Calculated properties

formula, space group, theory, formation enthalpy [eV atom⁻¹], measured
BaFeO3, R3m, r2SCAN+U, -2.2, -
trititanium aluminide, P63/mmc, r²SCAN, -0.3, formation enthalpy -100 kJ/mol
SrSc2Sb, Cmcm, r2SCAN+rVV10, -0.7, -
Ac2BiI2, R-3m, rev-vdW-DF2, -1.3, -